DFT results

compound; symmetry; method; remark; result; expt.
ZnCd2SrSe4; I-4; HSE06 hybrid DFT; -; calculated Eg^dir 2.12 eV; -
ZnMg3Te4; P-43m; r2SCAN0; -; "calculated Eg^dir 3.76 eV; bandgap calculated with spin–orbit coupling (SOC) 3.47 eV; ρ 4.19 g/cm³; E_compound − E_competing phases 14 meV per atom"; -
Nb2MgBa3O9; P-3m1; r2SCANh; -; "calculated Eg^dir 4.35 eV; bandgap calculated with spin–orbit coupling (SOC) 4.13 eV; ρ 6.22 g/cm³; E_compound − E_competing phases -58 meV per atom"; density = 6.236 g/cm³ (1:2 ordered hexagonal perovskite, theoretical density from lattice parameters)
InTa7O19; P-6c2; HSE06 hybrid DFT; -; calculated Eg^dir 3.70 eV; -
MoZrO5; Pnma; r2SCANh; -; "calculated Eg^dir 3.65 eV; bandgap calculated with spin–orbit coupling (SOC) 3.65 eV; ρ 4.06 g/cm³; E_compound − E_competing phases 86 meV per atom"; -
Ca2YRuO6; Pc; HSE06 hybrid DFT; -; calculated Eg^dir 2.93 eV; -
CdAg2SiTeSe3; Pc; HSE06 hybrid DFT; -; "calculated Eg^dir 1.67 eV; ρ 5.46 g/cm³; E_compound − E_competing phases 31 meV per atom"; -
ZnCd2Se3; Imm2; HSE06 hybrid DFT; -; "calculated Eg^dir 1.65 eV; bandgap calculated with spin–orbit coupling (SOC) 1.53 eV; ρ 5.42 g/cm³; E_compound − E_competing phases 8 meV per atom"; ZnCd2Se3 (alloy, P63mc): band gap = 1.99 eV (295 K, photoluminescence)
Ti5MgO11; Pnma; HSE06 hybrid DFT; -; calculated Eg^dir 4.52 eV; -
Al2CaO4; P6322; HSE06 hybrid DFT; -; "calculated Eg^dir 5.08 eV; ρ 2.81 g/cm³; E_compound − E_competing phases 127 meV per atom"; Al2CaO4 (monoclinic, P21/c): density = 2.98 g/cm³ (298 K)
calcite-type InBO3; R-3c; HSE06 hybrid DFT; -; calculated Eg^dir 5.28 eV; -
Y4O4S3; Cm; HSE06 hybrid DFT; -; "calculated Eg^dir 3.53 eV; bandgap calculated with spin–orbit coupling (SOC) 3.42 eV; ρ 4.59 g/cm³; E_compound − E_competing phases 32 meV per atom"; -
Mg4TeSe3; Pmn21; HSE06 hybrid DFT; -; calculated Eg^dir 3.44 eV; -
schiavinatoite (NbBO4); -; HSE06 hybrid DFT; -; "calculated Eg^dir 4.27 eV; bandgap calculated with spin–orbit coupling (SOC) 4.24 eV"; -
celestite (SrSO4); -; HSE06 hybrid DFT; -; calculated Eg^dir 8.28 eV; -
SrTa2Sb2O9; I4/mmm; HSE06 hybrid DFT; -; "calculated Eg^dir 3.45 eV; ρ 7.67 g/cm³; E_compound − E_competing phases 150 meV per atom"; -
La2SnO5; Pnma; HSE06 hybrid DFT; -; "calculated Eg^dir 4.70 eV; bandgap calculated with spin–orbit coupling (SOC) 4.61 eV; ρ 6.08 g/cm³; E_compound − E_competing phases 34 meV per atom"; -
Pb3BaO4; P-62c; HSE06 hybrid DFT; -; "calculated Eg^dir 2.95 eV; bandgap calculated with spin–orbit coupling (SOC) 2.88 eV; ρ 8.03 g/cm³; E_compound − E_competing phases -1 meV per atom"; -
spodumene (AlLiSi2O6); -; HSE06 hybrid DFT; -; "calculated Eg^dir 7.65 eV; ρ 3.17 g/cm³; E_compound − E_competing phases 30 meV per atom"; density = 3.18 g/cm³ (spodumene, specific gravity)
Nd2O5C; Cmcm; HSE06 hybrid DFT; 4f levels left out; "calculated Eg^dir 5.57 eV; bandgap calculated with spin–orbit coupling (SOC) 5.56 eV"; -
La2HgS4; I-42d; HSE06 hybrid DFT; -; calculated Eg^dir 2.14 eV; -
Zn3Mg2SeS4; I-4m2; HSE06 hybrid DFT; -; "calculated Eg^dir 3.53 eV; bandgap calculated with spin–orbit coupling (SOC) 3.46 eV"; -
cubic SnO2; Pa-3; HSE06 hybrid DFT; -; "calculated Eg^dir 2.79 eV; bandgap calculated with spin–orbit coupling (SOC) 2.68 eV; ρ 7.61 g/cm³; E_compound − E_competing phases 115 meV per atom"; "SnO2 (P42/mnm): band gap = 3.7 eV (n-type), band gap = 3.6 eV (bulk); SnO2 (tetragonal, P42/mnm): density = 7 g/cm³"
pyrite FeS2; Pa-3; HSE06 hybrid DFT; -; calculated Eg^dir 2.18 eV; -